DFT results

CsTl2TaSe4 [I-42m]
functional: r²SCAN
V/N: 34.9 A^3/atom

PtCu2 [C2/m, monoclinic], under 16 GPa pressure
functional: r²SCAN
V/N: 11.9 A^3/atom

C12H12S4 [C2/m, monoclinic], under 4.5 GPa pressure
functional: r²SCAN+D3(BJ)
V/N: 9.2 A^3/atom

SrCa2PbTe4 [P2/m, monoclinic]
functional: SevenNet-l3i5 (machine-learned potential)
V/N: 35.2 A^3/atom

Ca2N2S [C2/c, monoclinic]
functional: r²SCAN
V/N: 17.5 A^3/atom

C13H16Ru [P-1, triclinic], under 2 GPa pressure
functional: optB88-vdW
V/N: 7.5 A^3/atom
observed: C13H16Ru (P-1) at ambient pressure: volume = 8.54 Å³/atom (100 K, diffraction)

YZnGa [Imm2, orthorhombic]
functional: r²SCAN
V/N: 20.0 A^3/atom

ordered In0.75Al0.25As0.5Sb0.5 [P-4m2, tetragonal]
functional: BEEF-vdW
V/N: 31.7 A^3/atom

Sr2Ti3O8 [C2/m]
functional: HSE06
V/N: 13.3 A^3/atom

RuGaF6 [R-3, rhombohedral]
functional: SevenNet-l3i5 (machine-learned potential)
V/N: 12.8 A^3/atom

ordered LaTa0.5Nb0.5O4 [C2, monoclinic], -1.5% (100) biaxial strain
functional: SevenNet-l3i5 (machine-learned potential)
V/N: 13.9 A^3/atom

Zn6SSeTe4 [Cm, monoclinic]
functional: MACE-MPA-0 (machine-learned potential)
V/N: 28.4 A^3/atom

CrZn [P4/nmm, tetragonal], ++−− spin pattern
functional: PBEsol
V/N: 12.5 A^3/atom

C2P2Te3 [Pnma, orthorhombic]
functional: r²SCAN+rVV10
V/N: 28.6 A^3/atom

BaSrHf2O6 [R3m]
functional: r²SCAN
remark: doubtful
V/N: 14.1 A^3/atom

Ba2Ca2PBiS [I4mm, tetragonal]
functional: SOGGA
V/N: 32.2 A^3/atom

CrZnO2 [R-3m, rhombohedral]
functional: PBEsol
V/N: 11.2 A^3/atom

NaFeP [P4/nmm, tetragonal], under 3 GPa pressure
functional: PBEsol
V/N: 15.1 A^3/atom

SnS [P63/mmc]
functional: r²SCAN
V/N: 24.9 A^3/atom
observed: SnS (Pnma): volume = 24.54 Å³/atom (diffraction)

In3Te2 [R-3m], at 3 GPa
functional: PET-MAD-S 1.6 (machine-learned potential)
V/N: 28.5 A^3/atom

SrAu2In2 [P4/nmm, tetragonal]
functional: HSE06
V/N: 25.3 A^3/atom
observed: SrAu2In2 (Pnma): volume = 24.10 Å³/atom (273 K, diffraction)

C4N5S3 [P-1, triclinic], [010] axis strained uniaxially by +2%
functional: rVV10
V/N: 13.7 A^3/atom
observed: unstrained C4N5S3 (P-1): volume = 14.26 Å³/atom (293 K, diffraction)

Cu2ZnSiS2Se2 [Fmm2, orthorhombic], under 4 GPa pressure
functional: MACE-MPA-0 (machine-learned potential)
V/N: 19.1 A^3/atom

ZnSiO3 (zinc metasilicate) [R-3c, rhombohedral]
functional: PBEsol
V/N: 8.4 A^3/atom
observed: ZnSiO3 (C2/c): volume = 11.05 Å³/atom (diffraction)

CoAu2NiIn [P3m1]
functional: MACE-MPA-0 (machine-learned potential)
V/N: 17.8 A^3/atom

Ti4MoGeSi2 [Cmcm]
functional: r²SCAN
V/N: 15.0 A^3/atom

TiMo3Se6Te2 [Imm2, orthorhombic]
functional: rev-vdW-DF2
V/N: 21.9 A^3/atom

Ta5C3P2 [R-3m]
functional: r²SCAN
V/N: 12.9 A^3/atom

Cu2ZnSi2 [C2/m], -1% biaxial strain in the (001) plane
functional: MACE-MPA-0 (machine-learned potential)
V/N: 14.9 A^3/atom

Sc3ZrRu4 [C2/m]
functional: MACE-MPA-0 (machine-learned potential)
V/N: 16.9 A^3/atom

GeSn8C [R3m, rhombohedral], under 1.5 GPa pressure
functional: PBEsol
V/N: 28.8 A^3/atom

YCu2BiO2Se2 [Cmm2], at 15 GPa
functional: PBEsol
V/N: 14.4 A^3/atom